Relaxed structures from a DFT study of interstitial Fe in Si2CN4 (Aea2)

They can include metastable forms and reference structures, such as a clean host or a free molecule. Learned potentials proposed many of the starting structures, and made any amorphous part.

A periodic cell (C24FeN96Si48, charge -3, atomic moments summing to 1 μB), relaxed in r2SCAN with forces of up to 0.10 eV/Å left:
169
Lattice="0 -13.9259 0 0 0 -14.5487 10.9346 -6.963 -7.2743" pbc="T T T"
N 10.78 -19.667 -21.527
N 10.885 -8.103 -21.512
N 10.279 -17.018 -21.088
Si 7.683 -18.052 -19.408
Si 10.44 -16.744 -19.407
Si 8.779 -9.742 -19.414
C 8.22 -6.939 -19.156
N 10.782 -15.114 -19.074
N 8.374 -8.132 -19.097
N 8.022 -5.751 -19.122
N 8.903 -17.091 -18.654
N 7.544 -10.714 -18.662
N 10.269 -10.13 -18.636
Si 8.749 -16.755 -16.977
Si 7.701 -11.105 -16.997
Si 4.934 -9.838 -16.954
Si 10.432 -9.778 -16.968
Si 6.005 -4.17 -16.984
C 8.235 -13.932 -16.758
N 8.115 -12.732 -16.773
N 8.361 -15.13 -16.683
N 5.322 -8.204 -16.684
N 10.793 -8.156 -16.673
C 5.5 -7.012 -16.738
N 5.689 -5.819 -16.734
N 7.534 -17.737 -16.233
N 10.264 -17.106 -16.228
N 2.849 -15.178 -16.236
N 6.187 -10.794 -16.229
N 3.438 -10.243 -16.234
N 8.912 -10.151 -16.219
N 4.797 -3.225 -16.235
C 2.55 -13.887 -16.036
Si 7.697 -18.086 -14.554
Si 4.929 -16.84 -14.558
Si 10.419 -16.751 -14.555
Si 6.032 -11.198 -14.557
Si 3.264 -9.9 -14.56
Si 2.184 -4.254 -14.56
Si 0.489 -11.2 -14.541
Si 8.751 -9.804 -14.545
N 10.773 -15.115 -14.296
Fe 2.17 -14.524 -14.319
C 5.514 -14.025 -14.309
C 0.475 -13.847 -14.28
N 5.791 -12.848 -14.319
N 3.028 -8.243 -14.292
N 8.371 -8.179 -14.273
C 2.704 -7.083 -14.335
C 8.238 -6.981 -14.317
N 2.377 -5.923 -14.324
N 8.108 -5.784 -14.302
N 5.298 -15.209 -14.243
N 6.191 -17.761 -13.804
N 8.907 -17.111 -13.802
N 2.025 -10.787 -13.808
N 7.538 -10.772 -13.797
N 4.794 -10.27 -13.805
N 10.266 -10.15 -13.793
N 0.686 -3.833 -13.804
N 3.491 -3.441 -13.794
C 2.534 -13.874 -12.598
N 2.772 -15.141 -12.26
Si 3.231 -2.773 -12.201
Si 8.742 -16.755 -12.122
Si 2.218 -11.256 -12.148
Si 7.692 -11.102 -12.112
Si 4.927 -9.838 -12.146
Si 10.427 -9.78 -12.115
Si 5.987 -4.154 -12.123
Si 0.55 -4.138 -12.129
N 8.366 -15.12 -11.884
C 8.218 -13.924 -11.887
N 5.309 -8.189 -11.939
N 10.804 -8.156 -11.873
C 5.467 -6.992 -11.926
N 5.631 -5.796 -11.86
N 2.589 -12.836 -11.797
N 8.078 -12.728 -11.835
C 0.002 -6.955 -11.841
N 0.148 -5.758 -11.801
N 7.512 -17.706 -11.374
N 10.253 -17.108 -11.375
N 0.708 -10.752 -11.374
N 6.179 -10.751 -11.367
N 3.426 -10.185 -11.393
N 8.909 -10.131 -11.372
N 2.061 -3.791 -11.372
N 4.77 -3.172 -11.393
Si 7.675 -18.047 -9.691
Si 10.443 -16.774 -9.686
Si 4.925 -16.722 -9.73
Si 0.557 -11.115 -9.715
Si 6.025 -11.092 -9.688
Si 3.275 -9.8 -9.737
Si 8.778 -9.757 -9.686
Si 2.221 -4.139 -9.712
N 5.278 -15.093 -9.455
C 5.466 -13.903 -9.467
C 10.901 -13.932 -9.486
N 2.919 -8.159 -9.477
N 8.356 -8.137 -9.466
C 2.755 -6.964 -9.481
C 8.2 -6.942 -9.465
N 10.789 -15.131 -9.446
C 0.02 -13.923 -9.438
N 0.154 -12.727 -9.38
N 5.679 -12.718 -9.396
N 2.594 -5.769 -9.418
N 7.998 -5.755 -9.437
N 8.896 -17.081 -8.955
N 4.791 -10.13 -8.952
N 6.157 -17.663 -8.949
N 2.057 -10.728 -8.941
N 7.542 -10.719 -8.948
N 10.283 -10.109 -8.945
N 0.712 -3.785 -8.934
N 3.435 -3.18 -8.938
Si 8.763 -16.717 -7.274
Si 2.222 -11.082 -7.271
Si 7.724 -11.054 -7.268
Si 4.948 -9.755 -7.277
Si 10.498 -9.645 -7.259
Si 0.566 -4.138 -7.259
Si 6.006 -4.095 -7.27
Si 3.276 -2.803 -7.268
C 8.2 -13.89 -7.053
C 5.466 -6.922 -7.054
N 2.892 -15.101 -7.02
N 8.323 -15.089 -7.049
C 2.745 -13.905 -7.043
N 2.598 -12.71 -7.008
N 8.064 -12.692 -7
N 5.298 -8.116 -7.036
C 0.021 -6.961 -7.039
N 0.202 -5.77 -6.998
N 5.623 -5.727 -7.018
N 7.522 -17.675 -6.529
N 0.71 -10.726 -6.521
N 6.188 -10.698 -6.532
N 3.44 -10.119 -6.512
N 8.934 -10.093 -6.532
N 2.071 -3.77 -6.499
N 4.783 -3.146 -6.499
Si 6.03 -11.075 -4.86
Si 4.929 -16.711 -4.81
Si 0.553 -11.101 -4.842
Si 3.265 -9.791 -4.818
Si 2.234 -4.105 -4.806
N 0.12 -12.724 -4.654
N 5.365 -15.097 -4.569
C 0.01 -13.922 -4.637
C 5.509 -13.901 -4.614
N 5.69 -12.71 -4.625
N 2.916 -8.141 -4.579
C 2.779 -6.941 -4.601
N 2.647 -5.74 -4.576
N 6.159 -17.707 -4.106
N 2.055 -10.764 -4.089
N 4.799 -10.138 -4.099
N 0.697 -3.789 -4.095
N 3.411 -3.094 -4.055
Si 2.212 -11.294 -2.407
Si 0.535 -4.151 -2.409
N 2.577 -12.906 -2.349
Si 3.23 -2.728 -2.325
N 0.061 -5.766 -2.209
N 0.699 -10.776 -1.679
N 2.071 -3.895 -1.693

A periodic cell (C24FeN96Si48, charge -1, atomic moments summing to 2.9 μB), relaxed in r2SCAN with forces of up to 0.13 eV/Å left:
169
Lattice="0 -13.9259 0 0 0 -14.5487 10.9346 -6.963 -7.2743" pbc="T T T"
N 10.782 -19.741 -21.617
N 10.262 -17.094 -21.083
Si 7.657 -18.033 -19.408
Si 10.428 -16.772 -19.403
Si 8.768 -9.734 -19.402
C 8.227 -6.92 -19.167
N 10.814 -15.147 -19.118
N 8.448 -8.105 -19.113
N 7.993 -5.739 -19.148
N 8.894 -17.093 -18.652
N 7.527 -10.687 -18.661
N 10.263 -10.151 -18.647
Si 8.734 -16.744 -16.973
Si 7.689 -11.096 -16.996
Si 4.917 -9.818 -16.95
Si 10.426 -9.786 -16.97
Si 5.999 -4.166 -16.984
C 8.216 -13.924 -16.769
N 8.092 -12.725 -16.792
N 8.342 -15.122 -16.69
N 10.815 -8.165 -16.713
C 5.452 -6.995 -16.721
N 5.661 -5.806 -16.74
N 5.243 -8.181 -16.64
N 7.517 -17.725 -16.229
N 10.251 -17.1 -16.227
N 2.817 -15.196 -16.195
N 6.174 -10.771 -16.231
N 3.42 -10.257 -16.229
N 8.906 -10.143 -16.223
N 4.783 -3.213 -16.229
C 2.584 -13.911 -16.096
Si 7.686 -18.087 -14.552
Si 4.941 -16.83 -14.554
Si 10.403 -16.739 -14.551
Si 0.475 -11.218 -14.561
Si 6.025 -11.177 -14.56
Si 3.239 -9.936 -14.556
Si 2.188 -4.297 -14.565
Si 8.743 -9.796 -14.546
N 10.757 -15.108 -14.294
Fe 2.186 -14.786 -14.308
C 5.505 -14.012 -14.315
C 0.393 -13.915 -14.347
N 5.756 -12.833 -14.338
N 2.886 -8.306 -14.261
N 8.367 -8.173 -14.276
C 2.688 -7.122 -14.321
C 8.227 -6.976 -14.312
N 2.485 -5.933 -14.317
N 8.088 -5.78 -14.288
N 0.171 -1.255 -14.302
N 5.267 -15.194 -14.235
N 6.171 -17.763 -13.795
N 8.889 -17.104 -13.798
N 2.015 -10.886 -13.819
N 7.525 -10.765 -13.795
N 4.769 -10.268 -13.805
N 10.258 -10.146 -13.795
N 0.687 -3.888 -13.799
N 3.448 -3.378 -13.823
C 2.568 -13.879 -12.529
N 2.762 -15.154 -12.39
Si 3.24 -2.83 -12.19
Si 8.734 -16.744 -12.12
Si 2.203 -11.239 -12.133
Si 7.682 -11.093 -12.11
Si 4.913 -9.824 -12.149
Si 10.422 -9.782 -12.119
Si 0.539 -4.176 -12.11
Si 5.986 -4.154 -12.111
N 5.26 -8.169 -11.965
N 8.37 -15.109 -11.87
C 8.214 -13.913 -11.877
C 5.436 -6.977 -11.92
N 2.596 -12.843 -11.792
N 8.062 -12.717 -11.826
N 10.832 -8.168 -11.849
C 0.033 -6.989 -11.842
N 0.187 -5.793 -11.768
N 5.608 -5.783 -11.825
N 7.502 -17.696 -11.37
N 10.247 -17.113 -11.377
N 0.687 -10.8 -11.375
N 6.167 -10.724 -11.368
N 3.408 -10.197 -11.396
N 8.9 -10.114 -11.37
N 2.049 -3.776 -11.365
N 4.76 -3.152 -11.395
Si 7.657 -18.037 -9.689
Si 10.43 -16.787 -9.694
Si 4.917 -16.703 -9.719
Si 0.537 -11.121 -9.695
Si 6.016 -11.067 -9.69
Si 3.261 -9.791 -9.735
Si 8.77 -9.748 -9.69
Si 2.22 -4.139 -9.694
N 5.243 -15.064 -9.485
C 10.929 -13.964 -9.474
C 5.457 -13.878 -9.474
N 2.894 -8.153 -9.51
C 2.753 -6.956 -9.495
N 10.841 -15.165 -9.423
C 0.022 -13.93 -9.438
N 0.151 -12.734 -9.362
N 5.683 -12.697 -9.396
N 8.453 -8.113 -9.41
C 8.22 -6.928 -9.447
N 2.617 -5.759 -9.422
N 7.969 -5.75 -9.435
N 8.894 -17.09 -8.952
N 4.779 -10.111 -8.957
N 6.146 -17.639 -8.945
N 2.047 -10.727 -8.947
N 7.528 -10.688 -8.944
N 10.275 -10.148 -8.948
N 0.704 -3.795 -8.938
N 3.421 -3.153 -8.941
Si 8.754 -16.709 -7.277
Si 2.215 -11.071 -7.272
Si 7.7 -11.041 -7.269
Si 10.479 -9.769 -7.273
Si 4.932 -9.728 -7.282
Si 0.557 -4.14 -7.258
Si 5.988 -4.072 -7.266
Si 3.263 -2.781 -7.265
C 5.449 -6.896 -7.056
N 2.87 -15.086 -7.017
N 8.392 -15.064 -7.05
C 2.734 -13.889 -7.037
C 8.234 -13.868 -7.049
N 2.598 -12.693 -6.997
N 8.077 -12.67 -6.99
N 5.281 -8.09 -7.045
C 0.014 -6.956 -7.029
N 0.208 -5.767 -6.978
N 5.612 -5.702 -7.012
N 7.506 -17.644 -6.527
N 0.699 -10.721 -6.526
N 6.176 -10.669 -6.534
N 3.427 -10.099 -6.516
N 8.928 -10.065 -6.535
N 2.064 -3.757 -6.502
N 4.772 -3.116 -6.495
Si 0.539 -11.108 -4.854
Si 6.012 -11.047 -4.863
Si 4.92 -16.68 -4.809
Si 3.252 -9.77 -4.825
Si 2.231 -4.107 -4.818
C 0.018 -13.931 -4.63
C 5.484 -13.871 -4.606
N 0.126 -12.733 -4.643
N 5.661 -12.68 -4.628
N 2.862 -8.134 -4.572
C 2.765 -6.93 -4.594
N 2.676 -5.724 -4.561
N 5.329 -15.065 -4.536
N 6.14 -17.681 -4.1
N 2.049 -10.77 -4.096
N 4.784 -10.108 -4.096
N 0.689 -3.811 -4.102
N 3.39 -3.066 -4.051
Si 2.203 -11.265 -2.424
Si 0.526 -4.187 -2.43
N 2.579 -12.894 -2.305
Si 3.23 -2.781 -2.336
N 0.075 -5.797 -2.194
N 0.68 -10.823 -1.689
N 2.054 -3.899 -1.687

A periodic cell (C24FeN96Si48, charge +1, atomic moments summing to 3 μB), relaxed in r2SCAN with forces of up to 0.10 eV/Å left:
169
Lattice="0 -13.9259 0 0 0 -14.5487 10.9346 -6.963 -7.2743" pbc="T T T"
N 10.274 -17.198 -21.08
Si 7.661 -18.036 -19.403
Si 10.426 -16.797 -19.413
Si 8.787 -9.739 -19.406
N 10.844 -15.176 -19.2
C 8.244 -6.921 -19.176
N 8.491 -8.101 -19.143
N 8 -5.741 -19.145
N 8.903 -17.097 -18.655
N 7.546 -10.681 -18.657
N 10.286 -10.158 -18.655
Si 8.742 -16.713 -16.984
Si 7.715 -11.061 -16.986
Si 4.947 -9.771 -16.959
Si 10.441 -9.762 -16.982
Si 6.006 -4.127 -16.978
C 8.231 -13.887 -16.765
N 10.862 -8.14 -16.772
N 8.353 -15.087 -16.729
N 8.105 -12.688 -16.741
C 5.438 -6.944 -16.709
N 5.633 -5.753 -16.709
N 5.231 -8.132 -16.643
N 7.515 -17.672 -16.225
N 10.257 -17.063 -16.231
N 6.194 -10.721 -16.229
N 3.445 -10.234 -16.217
N 8.92 -10.084 -16.227
N 4.777 -3.157 -16.224
Si 4.898 -16.715 -14.558
Si 10.412 -16.695 -14.556
Si 6.064 -11.09 -14.557
Si 8.768 -9.714 -14.552
Si 2.204 -4.307 -14.559
Si 7.666 -18.007 -14.544
Si 0.536 -11.243 -14.55
Si 3.263 -9.898 -14.54
N 0.095 -12.871 -14.359
Fe 2.281 -15.058 -14.315
N 10.768 -15.069 -14.299
N 4.894 -15.018 -14.299
C 0.479 -14.053 -14.347
C 5.376 -13.894 -14.339
N 5.774 -12.764 -14.33
N 2.825 -8.29 -14.256
N 8.406 -8.082 -14.303
C 2.763 -7.09 -14.3
C 8.18 -6.898 -14.299
N 2.709 -5.882 -14.28
N 0.295 -1.378 -14.272
N 7.943 -5.716 -14.233
N 6.159 -17.573 -13.791
N 8.899 -17.061 -13.797
N 2.075 -10.911 -13.789
N 7.552 -10.69 -13.796
N 4.793 -10.203 -13.799
N 10.276 -10.077 -13.794
N 0.688 -3.996 -13.792
N 3.361 -3.215 -13.826
N 2.757 -15.129 -12.19
Si 8.75 -16.701 -12.116
Si 2.224 -11.128 -12.086
Si 7.708 -11.048 -12.115
Si 4.954 -9.755 -12.139
Si 10.44 -9.743 -12.113
Si 0.537 -4.231 -12.086
Si 5.997 -4.079 -12.127
Si 3.238 -2.862 -12.125
N 5.29 -8.104 -11.963
C 5.445 -6.907 -11.964
N 8.396 -15.069 -11.853
C 2.699 -13.931 -11.925
C 8.234 -13.874 -11.883
N 8.066 -12.68 -11.856
N 5.589 -5.707 -11.923
N 10.862 -8.137 -11.808
C 0.045 -7.022 -11.839
N 2.626 -12.756 -11.698
N 0.191 -5.831 -11.691
N 7.507 -17.653 -11.374
N 10.26 -17.101 -11.373
N 0.701 -10.794 -11.364
N 6.187 -10.686 -11.374
N 3.441 -10.131 -11.383
N 8.921 -10.079 -11.362
N 2.053 -3.808 -11.352
N 4.761 -3.113 -11.382
Si 7.664 -18.043 -9.701
Si 10.441 -16.794 -9.688
Si 4.934 -16.685 -9.697
Si 0.543 -11.091 -9.673
Si 6.033 -11.047 -9.698
Si 3.286 -9.752 -9.705
Si 8.787 -9.745 -9.677
Si 2.225 -4.13 -9.662
N 5.27 -15.05 -9.479
C 0.041 -13.904 -9.453
C 5.476 -13.862 -9.482
N 2.906 -8.126 -9.477
N 7.981 -5.759 -9.48
N 10.889 -15.195 -9.379
N 0.166 -12.707 -9.352
N 5.668 -12.674 -9.437
C 2.77 -6.93 -9.449
C 8.245 -6.934 -9.44
N 2.638 -5.734 -9.362
N 8.508 -8.111 -9.345
N 6.159 -17.638 -8.951
N 2.069 -10.715 -8.951
N 4.805 -10.09 -8.954
N 8.914 -17.115 -8.95
N 7.546 -10.697 -8.945
N 10.291 -10.187 -8.944
N 0.704 -3.77 -8.938
N 3.423 -3.114 -8.949
Si 8.774 -16.74 -7.275
Si 2.229 -11.051 -7.272
Si 7.71 -11.074 -7.274
Si 10.491 -9.878 -7.267
Si 4.971 -9.723 -7.278
Si 0.546 -4.106 -7.258
Si 5.998 -4.078 -7.271
Si 3.272 -2.756 -7.268
N 2.884 -15.064 -6.998
N 8.492 -15.087 -7.02
C 2.745 -13.867 -7.024
C 8.283 -13.898 -7.042
N 2.602 -12.671 -6.987
N 8.084 -12.705 -7.009
N 5.346 -8.098 -7.015
C 0.001 -6.913 -7.022
C 5.481 -6.899 -7.041
N 0.165 -5.721 -6.956
N 5.614 -5.701 -7.009
N 7.515 -17.651 -6.523
N 0.707 -10.686 -6.539
N 6.194 -10.697 -6.53
N 3.454 -10.086 -6.529
N 8.946 -10.096 -6.535
N 2.065 -3.737 -6.522
N 4.788 -3.102 -6.511
Si 0.548 -11.076 -4.876
Si 6.032 -11.05 -4.854
Si 3.29 -9.736 -4.853
Si 2.224 -4.113 -4.854
Si 4.935 -16.677 -4.83
C 0.054 -13.902 -4.615
C 5.486 -13.868 -4.587
N 0.194 -12.706 -4.628
N 5.676 -12.679 -4.586
N 2.91 -8.117 -4.567
C 2.78 -6.919 -4.605
N 2.658 -5.72 -4.578
N 5.29 -15.057 -4.517
N 6.15 -17.662 -4.096
N 2.066 -10.718 -4.12
N 4.803 -10.098 -4.093
N 0.701 -3.793 -4.108
N 3.404 -3.099 -4.084
Si 2.217 -11.132 -2.469
Si 0.535 -4.212 -2.451
Si 3.239 -2.859 -2.4
N 2.619 -12.805 -2.342
C 2.692 -13.984 -2.17
C 0.036 -7.032 -2.193
N 0.125 -5.829 -2.218
N 2.752 -15.186 -1.876
N 0.712 -10.847 -1.681
N 2.063 -3.904 -1.682

A periodic cell (C24FeN96Si48, atomic moments summing to 2.1 μB), relaxed in r2SCAN:
169
Lattice="0 -13.9259 0 0 0 -14.5487 10.9346 -6.963 -7.2743" pbc="T T T"
N 10.852 -8.121 -21.493
N 10.257 -17.037 -21.072
Si 7.671 -18.068 -19.395
Si 10.398 -16.709 -19.387
Si 8.716 -9.769 -19.413
C 8.19 -6.958 -19.161
N 10.758 -15.09 -19.092
C 10.914 -13.895 -19.144
N 8.295 -8.158 -19.126
N 8.081 -5.756 -19.136
N 8.88 -17.083 -18.653
N 7.513 -10.759 -18.661
N 10.232 -10.115 -18.66
Si 8.725 -16.737 -16.974
Si 7.666 -11.105 -16.983
Si 4.935 -9.783 -16.987
Si 10.394 -9.772 -16.983
Si 5.99 -4.147 -16.979
C 10.928 -20.882 -16.745
N 8.348 -15.117 -16.692
C 8.196 -13.922 -16.729
N 8.044 -12.727 -16.703
N 5.303 -8.159 -16.716
N 10.77 -8.15 -16.704
C 5.462 -6.965 -16.741
N 5.619 -5.77 -16.705
N 7.507 -17.713 -16.235
N 10.242 -17.1 -16.231
N 6.149 -10.75 -16.237
N 3.423 -10.143 -16.232
N 8.878 -10.13 -16.236
N 4.77 -3.176 -16.237
Si 7.66 -18.072 -14.56
Si 4.921 -16.742 -14.562
Si 10.399 -16.749 -14.554
Si 5.992 -11.106 -14.56
Si 3.265 -9.775 -14.557
Si 8.726 -9.782 -14.558
Si 2.178 -4.136 -14.557
Si 0.533 -11.064 -14.541
N 0.001 -12.674 -14.387
N 5.296 -15.117 -14.298
N 10.781 -15.129 -14.28
C 5.451 -13.922 -14.327
C 10.932 -13.933 -14.321
N 5.607 -12.728 -14.295
N 2.871 -8.154 -14.301
N 8.352 -8.157 -14.286
C 2.712 -6.958 -14.324
C 8.192 -6.964 -14.316
N 2.548 -5.765 -14.288
N 8.032 -5.769 -14.287
N 6.143 -17.709 -13.818
N 8.88 -17.105 -13.811
N 2.049 -10.75 -13.803
N 7.507 -10.752 -13.814
N 4.777 -10.134 -13.811
N 10.243 -10.143 -13.815
N 0.665 -3.772 -13.819
N 3.408 -3.176 -13.813
Si 8.725 -16.741 -12.139
Si 2.196 -11.101 -12.123
Si 7.661 -11.107 -12.137
Si 4.934 -9.778 -12.132
Si 10.396 -9.795 -12.136
Si 0.511 -4.116 -12.144
Si 5.978 -4.14 -12.145
Si 3.25 -2.811 -12.139
N 2.895 -15.112 -11.863
N 8.354 -15.123 -11.858
C 2.715 -13.922 -11.898
C 8.181 -13.93 -11.902
N 2.544 -12.729 -11.866
N 8.005 -12.741 -11.883
N 10.766 -8.163 -11.883
N 5.283 -8.148 -11.881
C 5.456 -6.957 -11.899
C 10.917 -6.969 -11.886
N 5.617 -5.762 -11.865
N 0.133 -5.738 -11.857
N 7.495 -17.697 -11.395
N 10.241 -17.101 -11.386
N 0.68 -10.729 -11.382
N 6.15 -10.743 -11.383
N 8.896 -10.176 -11.39
N 3.419 -10.139 -11.38
N 2.029 -3.773 -11.391
N 4.765 -3.175 -11.388
Si 7.619 -18.093 -9.736
Si 4.914 -16.738 -9.713
Si 10.401 -16.734 -9.717
Si 0.527 -11.101 -9.708
Si 5.995 -11.107 -9.706
Si 3.263 -9.778 -9.704
Si 8.703 -9.779 -9.718
Si 2.187 -4.142 -9.719
N 8.127 -8.209 -9.6
C 5.436 -13.921 -9.478
C 10.869 -13.908 -9.464
N 5.587 -12.727 -9.454
C 2.722 -6.961 -9.479
N 2.562 -5.767 -9.459
N 7.975 -5.806 -9.5
N 5.284 -15.117 -9.442
N 10.658 -15.098 -9.425
N 0.151 -12.724 -9.447
N 2.881 -8.155 -9.439
C 8.388 -7.02 -9.358
N 6.141 -17.698 -8.956
N 7.519 -10.796 -8.962
N 2.042 -10.747 -8.956
N 4.779 -10.134 -8.957
N 10.235 -10.102 -8.967
N 0.674 -3.786 -8.965
N 3.405 -3.18 -8.961
N 8.925 -17.248 -8.927
Fe 9.551 -19.67 -8.447
Si 8.727 -16.747 -7.273
Si 2.198 -11.114 -7.282
Si 7.674 -11.105 -7.282
Si 4.935 -9.785 -7.281
Si 10.4 -9.715 -7.286
C 10.63 -6.948 -7.323
Si 0.522 -4.149 -7.291
Si 5.992 -4.144 -7.279
Si 3.256 -2.826 -7.284
N 8.298 -15.127 -7.124
C 8.182 -13.926 -7.077
N 2.885 -15.128 -7.008
C 2.727 -13.934 -7.043
N 2.569 -12.739 -7.016
N 8.057 -12.732 -6.98
N 5.297 -8.159 -6.997
C 5.469 -6.968 -7.043
N 0.15 -5.775 -7.025
N 5.64 -5.774 -7.025
N 7.511 -17.712 -6.524
N 0.679 -10.764 -6.532
N 6.152 -10.757 -6.535
N 3.417 -10.147 -6.534
N 8.876 -10.113 -6.541
N 2.038 -3.795 -6.538
N 4.772 -3.182 -6.531
Si 4.931 -16.751 -4.854
Si 0.524 -11.119 -4.855
Si 5.996 -11.114 -4.859
Si 3.259 -9.788 -4.859
Si 2.195 -4.152 -4.86
N 5.313 -15.128 -4.588
C 5.463 -13.932 -4.618
N 0.13 -12.733 -4.55
N 5.614 -12.737 -4.588
N 2.875 -8.167 -4.582
C 2.723 -6.972 -4.619
N 2.571 -5.777 -4.594
N 6.149 -17.723 -4.108
N 2.043 -10.762 -4.109
N 4.775 -10.145 -4.112
N 0.685 -3.789 -4.109
N 3.414 -3.184 -4.112
Si 2.208 -11.109 -2.432
Si 0.509 -4.124 -2.429
Si 3.253 -2.824 -2.437
N 2.883 -15.121 -2.184
C 2.713 -13.93 -2.192
N 0.132 -5.758 -2.167
N 2.541 -12.736 -2.143
N 0.698 -10.711 -1.683
N 2.034 -3.789 -1.689

A periodic cell (C12FeN48Si24, atomic moments summing to 2.1 μB), relaxed in r2SCAN with forces of up to 0.19 eV/Å left:
85
Lattice="10.9346 0 0 5.4673 -6.963 -7.2743 5.4673 6.963 -7.2743" pbc="T T T"
C 10.946 -0.024 -14.296
C 16.414 0.046 -14.314
N 19.261 -1.215 -11.869
C 19.128 -0.018 -11.899
N 18.99 1.181 -11.873
N 13.857 -1.165 -11.771
C 13.691 0.027 -11.833
N 13.542 1.222 -11.833
Si 7.674 -4.129 -9.696
Si 13.114 -4.117 -9.699
Si 10.394 -2.769 -9.713
Si 15.869 -2.827 -9.693
N 10.864 -1.156 -9.668
Si 11.493 2.84 -9.701
Si 16.932 2.803 -9.686
Si 8.716 4.151 -9.693
Si 14.211 4.18 -9.693
N 16.254 -1.204 -9.441
C 16.421 -0.012 -9.436
N 16.588 1.181 -9.373
N 11.184 1.214 -9.3
C 10.795 -0.006 -9.213
N 8.872 -3.13 -8.955
N 17.081 -3.808 -8.95
N 11.609 -3.738 -8.944
N 14.352 -3.178 -8.944
N 7.51 3.178 -8.933
N 12.985 3.228 -8.939
N 10.24 3.783 -8.931
N 15.714 3.777 -8.941
Fe 9.944 1.179 -7.845
Si 6.008 -4.162 -7.269
Si 11.431 -4.088 -7.275
Si 14.198 -2.83 -7.267
Si 8.692 -2.746 -7.273
Si 13.128 2.811 -7.279
Si 15.865 4.127 -7.262
Si 10.401 4.213 -7.261
Si 7.678 2.843 -7.245
C 8.539 0.012 -7.138
N 5.653 -5.795 -7.01
N 11.015 -5.716 -7.021
N 8.142 -1.166 -6.987
N 13.862 -1.198 -6.987
C 13.671 -0.01 -7.04
N 13.476 1.181 -7.031
N 5.307 5.746 -6.974
N 10.888 5.801 -6.998
N 8.265 1.263 -6.93
N 7.522 -3.796 -6.528
N 12.959 -3.779 -6.519
N 15.706 -3.211 -6.519
N 10.232 -3.097 -6.527
N 6.141 3.135 -6.522
N 11.572 3.133 -6.549
N 14.338 3.771 -6.524
N 8.867 3.892 -6.526
Si 7.681 -4.128 -4.852
Si 13.126 -4.159 -4.845
Si 4.928 -2.837 -4.848
Si 10.403 -2.81 -4.84
Si 5.993 2.798 -4.838
Si 11.439 2.808 -4.844
Si 14.19 4.126 -4.847
Si 8.722 4.182 -4.832
N 5.289 -1.215 -4.569
C 5.479 -0.025 -4.604
C 10.942 -0.015 -4.585
N 5.662 1.165 -4.569
N 11.04 1.187 -4.616
N 10.843 -1.213 -4.497
N 6.152 -3.803 -4.101
N 11.604 -3.818 -4.098
N 3.409 -3.185 -4.091
N 8.883 -3.143 -4.093
N 7.505 3.198 -4.103
N 12.958 3.165 -4.109
N 4.756 3.743 -4.1
N 10.237 3.787 -4.098
C 2.751 0.012 -2.192
C 8.202 0.031 -2.171
N 2.621 1.21 -2.177
N 2.881 -1.187 -2.147
N 8.42 -1.155 -2.134
N 7.982 1.214 -2.142

A periodic cell (C12FeN48Si24, charge -3, atomic moments summing to 1 μB), relaxed in r2SCAN with forces of up to 0.31 eV/Å left:
85
Lattice="10.9346 0 0 5.4673 -6.963 -7.2743 5.4673 6.963 -7.2743" pbc="T T T"
C 11.001 -0.028 -14.316
C 16.334 0.106 -14.34
N 13.866 -1.226 -11.854
N 19.257 -1.169 -11.902
C 13.727 -0.028 -11.861
C 19.124 0.028 -11.921
N 18.968 1.227 -11.905
N 13.613 1.173 -11.827
N 11.623 3.073 -11.326
Si 7.681 -4.135 -9.707
Si 13.157 -4.091 -9.655
Si 15.897 -2.832 -9.705
Si 10.42 -2.675 -9.683
Si 16.945 2.828 -9.706
Si 8.75 4.143 -9.685
Si 14.219 4.173 -9.686
N 10.676 -1.049 -9.63
Si 11.472 2.716 -9.599
N 16.362 -1.208 -9.547
C 16.457 -0.007 -9.515
N 16.577 1.192 -9.459
N 11.105 1.203 -9.041
N 17.104 -3.795 -8.922
N 11.639 -3.717 -8.937
N 8.899 -3.191 -8.938
N 14.387 -3.123 -8.927
N 7.532 3.16 -8.936
N 13.007 3.227 -8.943
N 10.272 3.847 -8.95
N 15.739 3.783 -8.932
C 11.053 -0.114 -8.802
Si 11.505 -4.05 -7.261
Si 8.728 -2.851 -7.263
Si 7.694 2.784 -7.261
Si 13.159 2.828 -7.255
Si 15.908 4.122 -7.253
Si 10.4 4.237 -7.278
Si 6.002 -4.153 -7.244
Si 14.235 -2.631 -7.243
Fe 11.518 0.479 -7.071
N 10.46 5.932 -7.093
N 5.611 -5.787 -7.014
N 11.249 -5.716 -6.992
N 8.223 -1.252 -6.993
N 14.144 -1.007 -7.009
C 8.164 -0.049 -7.034
C 13.277 -0.036 -7.006
N 8.049 1.152 -7.019
N 5.466 5.732 -7.013
N 13.554 1.271 -6.905
N 7.531 -3.848 -6.492
N 13.004 -3.664 -6.51
N 10.234 -3.176 -6.509
N 15.736 -3.191 -6.489
N 6.177 3.13 -6.5
N 11.705 3.483 -6.502
N 8.905 3.754 -6.511
N 14.395 3.85 -6.524
C 11.075 -0.115 -5.333
N 11.1 1.183 -5.011
Si 13.14 -4.093 -4.857
Si 11.479 2.769 -4.928
Si 7.693 -4.169 -4.796
Si 4.983 -2.861 -4.81
Si 10.428 -2.689 -4.838
Si 5.987 2.801 -4.811
Si 8.759 4.097 -4.829
Si 14.206 4.159 -4.848
C 5.519 -0.042 -4.563
N 5.435 -1.246 -4.499
N 10.746 -1.098 -4.53
N 5.634 1.16 -4.538
N 11.63 -3.75 -4.093
N 3.448 -3.179 -4.08
N 8.898 -3.155 -4.087
N 7.516 3.166 -4.077
N 12.98 3.197 -4.093
N 10.259 3.724 -4.086
N 4.779 3.785 -4.081
N 2.818 -1.209 -2.178
C 2.695 -0.01 -2.21
N 2.575 1.189 -2.168
N 8.419 -1.15 -2.095
C 8.249 0.043 -2.143
N 8.067 1.237 -2.112
